When elemental silicon-XII is calculated with r2SCAN meta-GGA, the volume is 18.2 Å³ per atom. Experiment gives Si (Fd-3m) a volume of 20.02 Å³/atom (298 K, diffraction).

We ran r2SCAN meta-GGA on Sr5Ge3 [I4/mcm, #140] and found that its volume is 32.9 Å³ per atom. In the lab, it shows a volume of 32.61 Å³/atom (298 K, diffraction).

When NbV3O6 [R32, #155] is calculated with r²SCAN+U, the volume is 10.8 Å³ per atom.

We ran r2SCAN meta-GGA on MoSi2-type OsAl2 and found that its volume is 13.8 Å³ per atom.

We ran r²SCAN+rVV10 on BaNiS2 [P4/nmm] and found that its volume is 21.9 Å³ per atom. Measurements on it find a volume of 21.82 Å³/atom (diffraction).

When Sr2LuNbO6 [Fm-3m, #225] is calculated with r2SCAN meta-GGA, the volume is 14.1 Å³ per atom.

When NdAc3Fe4O12 [P42/mmc] is calculated with r²SCAN+U, the volume is 12.5 Å³ per atom.

We ran DFT (PBE) on Ru5IrSi4 [P4/mmm, #123] (spin-restricted) and found that its volume is 13.0 Å³ per atom.

When Ta3W4Al [I4/mmm] is calculated with DFT (PBE), the volume is 16.8 Å³ per atom.

When YbBiO4 [Fddd, #70] is calculated with r2SCAN meta-GGA, the volume is 12.4 Å³ per atom.

When NiO [P63/mmc] is calculated with r²SCAN+U, the volume is 9.2 Å³ per atom. Experimentally, NiO (Fm-3m) has a volume of 9.08 Å³/atom (diffraction).

We ran r2SCAN meta-GGA on RbCu4S3 [P4/mmm] and found that its volume is 17.9 Å³ per atom.

We ran DFT (PBE) on K2ZnTe2 [Ibam, #72] and found that its volume is 36.8 Å³ per atom.

When K4LaPtSi3 [Pmmn, #59] is calculated with r2SCAN meta-GGA, the volume is 39.1 Å³ per atom.

When Mo3S4 [P63/m, #176] (spin-restricted) is calculated with r2SCAN meta-GGA, the volume is 18.4 Å³ per atom. In experiments on Mo3S4 (R-3), the volume is 18.99 Å³/atom (diffraction).

We ran r²SCAN+rVV10 on Cs2TlI7 [I4/mmm] and found that its volume is 50.2 Å³ per atom.